Calculated properties

| crystal | space group | system | functional | remark | result | experiment |
|---|---|---|---|---|---|---|
| WSSe | P3̄m1, No. 164 | atomically thin sheet, 1 monolayer | HSE06@PBE | - | calculated energy band gap 2.37 eV | WSSe (P3m1): optical gap 1.89 eV (film, 1 layer, 4 K, reflectance contrast and photoluminescence) |
| Fe₃Ni₂ | C2/m, No. 12 | - | EAM (force field) | - | bulk modulus K 140 GPa | Fe0.60Ni0.40 (alloy, Fm-3m): bulk modulus 129 GPa (paramagnetic-state modulus) |
| ZrNb₃Si₂C₆ | P3m1, No. 156 | point defect N_C (site 3 of 6), substitution level 1/18 | PBE | - | substitution energy -1.00 eV | - |
| Ta₂W₂Mo₃(110) surface | C2/m, No. 12 | film 13.1 angstroms in thickness | LDA | doubtful: it includes the strain energy of another functional's geometry | E_surf 3.60 J/m2 | - |
| Zr₄C₃N | Pm3̄m, No. 221 | - | SevenNet-0 (machine-learned potential) | - | mixing energy relative to ZrN and ZrC in the Fm3̄m structure -39.53 meV per atom | - |
| Ga4SnSiO10 | Amm2 | - | PBE+D3 | - | calculated maximum bandgap in the neighbourhood of the Fermi energy 2.317 eV; calculated highest occupied to lowest unoccupied eigenvalue gap 2.317 eV | - |
| HfFe₆Ge₆(101̄1) surface | P6/mmm, No. 191 | film 7.5 angstroms in thickness | PBEsol | not the ground state | E_surf 1.72 J/m2 | - |
| W₄NbMoC₆ | Cm, No. 8 | - | r2SCAN | - | DOS within ~0.4 eV of EF 0.272 states/eV per atom; mixing energy relative to W₂MoC₃ and W₂NbC₃ in the Cm structure -0.705 meV per atom | - |
| InGa₃AlP₅(112̄0) surface | R3m, No. 160 | film 5.9 angstroms in thickness | r2SCAN | - | E_surf 0.91 J/m2 | - |
| ZrTiNbN₃(010) surface | Imm2, No. 44 | film 8.8 angstroms in thickness | PBE | doubtful: it includes the strain energy of another functional's geometry | E_surf 1.15 J/m2 | - |
| SrCd2PAs | P4mm | - | PBEsol | - | lattice parameter along the a axis 4.369 angstrom; lattice parameter c 7.082 angstrom | - |
| LiAlF₄ | - | film with its surfaces parallel to the (110) planes, thickness ~9 Å, Cl replacing the outermost F atoms | HSE06@PBE | - | EA 2.46 eV | - |
| clinoenstatite-type MgGeO₃(001) surface | - | film 10.2 angstroms in thickness | MACE-MPA-0 (machine-learned potential) | - | E_surf 1.04 J/m2 | - |
| CsCrAs₂Te₇ | C2, No. 5 | - | LDA | doubtful: the gap is so narrow that the bands may be crossed or inverted | calculated energy band gap 0.12 eV | - |
| Mo3IrO8 | P2/m | - | MS2 | - | DOS within ~0.4 eV of EF 0.244 states/eV per atom; spin polarization around the Fermi energy 89.07 %; largest local spin magnetic moment μ_spin 1.778 μ_B | - |
| Cr₂Se₃ | R3̄, No. 148 | - | LDA | doubtful: the average over energy may be far from the value at the Fermi level itself, and can even change the other way | DOS within ~0.4 eV of EF 0.352 states/eV per atom | - |
| WMoO6 | Pm | sheet, 2 layers | rVV10 | - | mean NN distance 1.791 angstrom; thickness d from the bottommost to the topmost atom 13.57 angstrom; mean interlayer distance 7.151 angstrom | - |
| Zn₆As₂PBr₃ | P1, No. 1 | - | HSEsol | doubtful: it includes the strain energy of another functional's geometry | mixing energy relative to Zn₂AsBr and Zn₂PBr in the P2 structure -2.391 meV per atom | - |
| In₅P₃Sb₂(112̄0) surface | R3m, No. 160 | film 6.5 angstroms in thickness | PBE0 | - | calculated Eg (direct) 1.766 eV | - |
| CuBi₂(101) surface | I4/mcm, No. 140 | film 6.6 angstroms in thickness | PBE | doubtful | DOS within ~0.2 eV of EF 0.337 states/eV per atom | - |
| Ge₅Si₇ | P3m1, No. 156 | - | PBEsol | - | bulk modulus K 84 GPa | - |
| Ag₂CuSn(010) surface | P2₁/m, No. 11 | film 4.5 angstroms in thickness | PBEsol | - | workfunction 4.52 eV | - |
| InAlN₂(112̄0) surface | P3m1, No. 156 | film 6.6 angstroms in thickness | PBE0@PBE | - | calculated Eg (direct) 2.907 eV | Al0.5In0.5N (alloy, wurtzite, P63mc): optical gap 2.56 eV (film, sputtered on sapphire, degenerate n-type 10^20-10^21 cm-3, Burstein-Moss shifted) |
| In₆As₅Sb | Cm, No. 8 | - | PBEsol | - | lowest Γ-point phonon frequency excluding acoustic modes (imaginary reported as negative) 38.92 1/cm | - |